Simulation summary

compound	symmetry	functional	computed smallest direct gap [eV]	experiment
orthorhombic AlInAs2	Pmn21	HSE06@PBE	1.310	-
hexagonal MoWS4	P-6m2	HSE06@PBE	2.121	MoWS4 (alloy, P63/mmc): smallest direct gap = 1.92 eV (80 K, reflectance)
TlBiTeSe	C2/m	r2SCAN	0.593	-
K2SeBr6	Fm-3m	PBE	1.955	-